crystal; symmetry; case; method; remark; net magnetic moment μ [μB per atom]; observed
monoclinic TaVO₄; P2₁/c, monoclinic; -; PBEsol; -; 0.33; -
orthorhombic LaCrSi₂O₇; Cmme, orthorhombic; -; r2SCAN; -; 0.27; -
CeH3O3; P63/m; -; LDA; -; 0.14; -
orthorhombic ScIn₂Fe₃O₉; Cmc2₁, orthorhombic; -; r2SCAN; -; 0.00; -
rhombohedral LiFe₂CuO₆; R32, rhombohedral; -; AM05; not the ground state; 0.54; -
monoclinic Fe₂CoPdNi₄; C2/m, monoclinic; -; PBE; -; 1.29; -
NaAgCuF4; Pc; +6.75% shear strain between [010] and [001]; LDA; doubtful; 0.14; -
trigonal Ti₇CrN₈; P3̄m1, trigonal; -; PBE; -; 0.11; -
BaSrDyNbO6; F-43m; -; PBE; -; 0.50; -
FeNiB2; I-4m2; -; SCAN; -; 0.34; -
GaVCGe; P3m1; -; PBE; -; 0.22; -
kesterite Cu₂NiSnS₄; -; (001) biaxial strain, ε_∥ = -2.25%, ε_⊥ = 0; PBE; -; 0.00; -
orthorhombic CdMnZnS₃; Imm2, orthorhombic; -1.5% (001) biaxial strain; PBEsol; -; 0.00; -
tetragonal La₂ScTiO₆; P4/mmm, tetragonal; constrained to the La₂ScAlO₆ lattice; PBE; -; 0.04; -
NbNiAs; Pnma; -; PBE; -; 0.00; -
rhombohedral FeIr₃Sn₄; R3, rhombohedral; +2.4% (0001) biaxial strain; PBEsol; not the ground state; 0.19; -
cubic NiO; Fm3̄m, cubic; -0.75% (001) biaxial strain; LDA (VWN); not the ground state; 0.00; -
IrCo; P63/mmc; +2.4% biaxial strain in the (0001) plane; PBE; not the ground state; 0.92; -
tetragonal SrFeCO₂; P4/mmm, tetragonal; alternating spin-up and spin-down (110) planes; MS2; -; 0.00; -
Ti3Co3Ge2Si; P-62m; +1% biaxial strain in the (0001) plane, other dimensions held; PBE; -; 0.10; -
trigonal FeCoNi; P3m1, trigonal; [0001]–[11̄00] shear strain: +1.2%; r2SCAN; -; 1.79; unstrained Fe0.333Co0.333Ni0.333 (alloy, Fm-3m): saturation moment per atom = 1.702 μB (5 K, SQUID magnetometry)
VSn3S7Se; P3m1; -; rev-vdW-DF2; -; 0.09; -
lithiated spinel LiNiO₂; -; -; PBE; -; 0.25; -
L11 CoPt; -; spin-polarized, FM; r2SCAN+rVV10; -; 1.11; CoPt (P4/mmm): saturation moment per atom = 1.2 μB (magnetization)